Calculated properties

| Formula | Symmetry | System | Theory | Remark | Result | measured |
|---|---|---|---|---|---|---|
| Co | Fm-3m, no. 225 | - | DFT (PBE) | - | net moment 1.68 μB/atom | saturation moment per atom = 1.7 μB (close-packed cubic) |
| PdNiGeSi | Pmn21, no. 31 | - | DFT (PBE) | doubtful: it includes the strain energy of another functional's geometry | energy of formation -0.40 eV/atom | - |
| TiNbO4 | P-421m | - | rSCAN | - | density of states within about 0.4 eV of the Fermi level 0.515 states/eV per atom | - |
| NiAl | R-3m, no. 166 | (11-20) surface plane, 8.1-Å-thick slab | DFT (PBE) | - | density of states within about 0.2 eV of the Fermi level 0.600 states/eV per atom | - |
| MgTiO3 | C2/m | (100) surface, 19.0 Å film | DFT (PBE) | - | surface energy 0.25 J/m2 | - |
| ordered Si0.5Sn0.5 | R-3m, no. 166 | - | MACE-MPA-0 (machine-learned potential) | - | volume 27.1 Å³/atom | - |
| PtPdSi2 | P21/m, no. 11 | - | PET-OMat-S (machine-learned potential) | without LO-TO splitting | top optical phonon 386 cm-1 | - |
| ZrO2 | P42/nmc, no. 137 | (100) surface plane, 7.2-Å-thick slab | r²SCAN+rVV10 | doubtful: the cells may differ in a second way, such as a distortion that only some of them made, so their differences needn't come from the stated change | ionization energy 6.33 eV | - |
| ordered Hf0.5Zr0.5H2 | C2/m, no. 12 | V_Zr (q = 0) defect, 24-atom simulation cell | RPBE | - | density of states within about 0.4 eV of the Fermi level 0.225 states/eV per atom | - |
| LiF | Fm-3m, no. 225 | Li_i (q = 0) defect, supercell of 54 atoms, under lithium-rich conditions | r2SCAN meta-GGA | doubtful: it includes the strain energy of another functional's geometry | defect formation energy 5.79 eV | - |
| ordered Mg0.6Zn0.4O | Immm, no. 71 | (010) surface plane, 6.4-Å-thick slab | DFT (PBE) | - | ionization energy 5.17 eV | - |
| NbTe4 | P4/mcc, no. 124 | - | DFT (PBE) | - | lattice constant a 6.620 Å; lattice constant c 6.930 Å; density 6.598 g/cm³; mean distance to the nearest neighbour 2.902 Å; mean distance from Nb to its 8 nearest neighbours 2.902 Å | a = 6.494 Å (powder X-ray diffraction) |
| Nb2Co2NiPtSi4 | C222, no. 21 | - | DFT (PBEsol) | - | net moment 0.05 μB/atom | - |
| ZrTi2N3 | I4/mmm, no. 139 | (110) surface plane, 8.7-Å-thick slab | DFT (PBE) | doubtful: it includes the strain energy of another functional's geometry | surface energy 1.30 J/m2 | - |
| RuNiSi4 | P4/mmm, no. 123 | Si_Ni (q = 0) defect, 24-atom simulation cell | DFT (PBE) | - | mean outward shift of the defect site's first shell of neighbours 0.124 Å; largest shift of a host atom 0.124 Å | - |
| RbO3Cl | R3m, no. 160 | (11-20) surface plane, 9.1-Å-thick slab | HSE06@PBE | - | electron affinity 0.86 eV | - |
| A-type Y2O3 | P-3m1, no. 164 | (11-20) surface plane, 5.5-Å-thick slab | HSE06@PBE | - | theoretical band gap 3.65 eV | bulk Y2O3 (Ia-3): band gap = 5.6 eV (approximate value) |
| Zn6S4TeSe | R3, no. 146 | Ag_Zn defect (next to 3 S and 1 Te), 1 of 12 replaced | PW91 | doubtful: it includes the strain energy of another functional's geometry | substitution energy 1.91 eV | - |
| ordered HfS0.5Se1.5 | Pm, no. 6 | 2D slab, 3-layer | MACE-MPA-0+D3(BJ) (machine-learned potential) | - | cleavage energy 0.47 J/m2 | - |
| ScZnInO4 | R3m, no. 160 | Li_Zn defect, 14.3% Li substitution | DFT (PBEsol) | doubtful | net spin moment of the cell 0.470 μB; largest spin moment on one atom 0.039 μB | - |
| CdO | - | (001) thin film, approximately 12 Å thick, with Mg on the outermost Cd sites | DFT (PBEsol) | - | mean distance to the nearest neighbour 2.190 Å; height between the outermost atoms 9.155 Å; distance from a replaced site to the nearest atom of the rest of the film 2.052 Å | - |
| half-Heusler HfNiSn | F-43m, no. 216 | (110) surface plane, 8.6-Å-thick slab | MACE-MPA-0 (machine-learned potential) | - | surface energy 1.65 J/m2 | - |
| ScS | - | (110) thin film, ca. 9 Å thick | rVV10 | - | work function 3.37 eV | - |
| ordered Ta0.5Nb0.5Ru | P2/m, no. 10 | (100) surface plane, 4.5-Å-thick slab | DFT (PBEsol) | - | work function 4.54 eV | - |
| LaCu2 | P6/mmm | - | DFT (PBE) | - | density of states within about 0.2 eV of the Fermi level 0.613 states/eV per atom; mean Fermi velocity 5.341 10⁵ m/s | - |
| SnGeSi4O12 | C2, no. 5 | - | DFT (PBEsol) | doubtful | hole mass (harmonic mean over directions) 3.175 m_e | - |
| NiAs2O6 | P-31m, no. 162 | (11-20) surface plane, 4.9-Å-thick slab | DFT (PBE) | - | surface energy 0.94 J/m2 | - |
| Zr2CSe | R-3m, no. 166 | Se_C (q = 0) defect, supercell size: 28 atoms, reference: pure elements | PET-OMat-S (machine-learned potential) | - | defect formation energy 1.01 eV | - |
| α-GeSe | - | 2D slab, 4-layer | rev-vdW-DF2 | - | ionization energy 4.72 eV | GeSe (orthorhombic (GeS-type, Pnma)): ionisation energy = 5.47 eV (photoemission) |
| HfSnO4 | P21/m, no. 11 | (001) surface plane, 13.6-Å-thick slab | r2SCAN meta-GGA | - | electron affinity 4.15 eV | - |
| Pd3PtGeSi3 | Pm, no. 6 | - | RPBE | doubtful: it includes the strain energy of another functional's geometry | energy of formation -0.47 eV/atom | - |
| cubic perovskite BaZrO3 | - | Hf_Zr defect, 1 of 8 replaced | DFT (PBE) | - | theoretical widest gap near the Fermi level 3.199 eV; theoretical gap between filled and empty levels 3.199 eV | undoped BaZrO3 (perovskite, Pm-3m): band gap = 5.0 eV (powder, optical spectroscopy) |